First-principles data

Within r²SCAN, rhombohedral perovskite LaAlO₃ is found to have a V/N of 10.9 Å³/atom. When LaAlO3 (R-3c) is measured, the volume is 10.85 Å³/atom (diffraction).
Within rVV10, CdPbSe2 in P4mm is found to have a V/N of 28.9 Å³/atom.